{"compound": "VSeBr", "space_group": "P21/m", "system": "pressure: 2 GPa", "method": "HSE06+D3", "volume [Å³/atom]": 21.8}
{"compound": "BaAl2Se2Te2", "space_group": "Cccm", "system": "+2% uniaxial strain along [100]", "method": "r²SCAN", "volume [Å³/atom]": 33.4}
{"compound": "Cd4HgSe2Te3", "space_group": "Imm2", "method": "GGA-PBEsol", "remark": "doubtful: the gap is so narrow that the bands may be crossed or inverted", "calculated band gap [eV]": 0.10}
{"compound": "La6InAgZn4", "space_group": "I4/mmm", "method": "r2SCAN+SOC", "volume [Å³/atom]": 27.4}
{"compound": "Mg2SeS", "space_group": "P-4m2", "system": "1 + 1 superlattice", "method": "PET-OMat-S (machine-learned potential)", "mean lattice thermal conductivity at 300 K [W/(m K)]": 16.31, "lattice thermal conductivity across the c axis at 300 K [W/(m K)]": 17.55, "lattice thermal conductivity along the c axis at 300 K [W/(m K)]": 13.83, "mean lattice thermal conductivity at 300 K with a single isotope of each element [W/(m K)]": 17.24}
{"compound": "V4Cr2N3", "space_group": "C2", "system": "lattice parameters set to Nb2V4N3 values", "method": "GGA-PBEsol", "density of states within about 0.2 eV of the Fermi level [states/eV per atom]": 0.948, "spin polarisation near the Fermi level [%]": 14.52, "largest spin moment on one atom [μB]": 0.796}
{"compound": "HfVB2", "space_group": "Amm2", "method": "rev-vdW-DF2", "calculated band gap [eV]": 0.00}
{"compound": "ilmenite TiNiO3", "space_group": "R-3", "method": "GGA-PBEsol", "remark": "not the ground state", "largest spin moment on one atom [μB]": 1.506, "expt.": "ordered moment = 2.25 μB (powder, for Ni, neutron diffraction)"}
{"compound": "GaAl2BN4", "space_group": "I-4", "system": "at 9 GPa", "method": "PBEsol on HSE06 bands + SOC", "remark": "doubtful", "hole mobility at 300 K (along c) [cm²/(V s)]": 80.59}
{"compound": "magnetite (Fe3O4)", "system": "pressure: 10 GPa", "method": "r²SCAN", "lattice constant a [Å]": 8.323, "density [g/cm³]": 5.334, "mean distance to the nearest neighbour [Å]": 1.931, "shortest distance from O to its first shell of neighbours [Å]": 1.891, "longest distance from O to its first shell of neighbours [Å]": 2.031, "change in volume [%]": -4.455, "expt.": "Fe3O4 (cubic, Fd-3m) at ambient pressure: density = 5180 kg/m³ (293 K); Fe3O4 (magnetite, Fd-3m) at ambient pressure: a = 8.391 Å (natural mineral from schist)"}
{"compound": "TiPtNiZn", "space_group": "I-4m2", "method": "r²SCAN", "remark": "doubtful: the average over energy may be far from the value at the Fermi level itself, and can even change the other way", "density of states within about 0.2 eV of the Fermi level [states/eV per atom]": 0.436}
{"compound": "ScIn2GaN4", "space_group": "Pmm2", "method": "DSH", "calculated band gap [eV]": 1.41}
{"compound": "ReWSe2Te2", "space_group": "P3m1", "method": "rVV10", "formation energy [eV/atom]": -0.02}
{"compound": "Co2Al2Ge", "space_group": "P-3m1", "method": "SevenNet-0 (machine-learned potential)", "shear modulus (Hill average) [GPa]": 48.89, "Young's modulus (Hill average) [GPa]": 130.4, "elastic constant C11 [GPa]": 194.5, "elastic constant C12 [GPa]": 110.0, "elastic constant C13 [GPa]": 85.04, "elastic constant C33 [GPa]": 223.8}
{"compound": "Lu2N", "space_group": "P-3m1", "method": "r²SCAN", "density of states within about 0.2 eV of the Fermi level [states/eV per atom]": 0.863, "mean Fermi velocity [10⁵ m/s]": 2.865, "Drude plasma energy (mean over directions) [eV]": 3.449, "Drude plasma energy (in the basal plane) [eV]": 3.578, "Drude plasma energy (along c) [eV]": 3.175, "resistivity times mean free path, ρλ (mean over directions) [10⁻¹⁶ Ω m²]": 13.89}
{"compound": "Mn2GaSi", "space_group": "P4/mmm", "method": "PET-OMat-S (machine-learned potential)", "remark": "without LO-TO splitting", "highest zone-center phonon frequency [cm-1]": 345}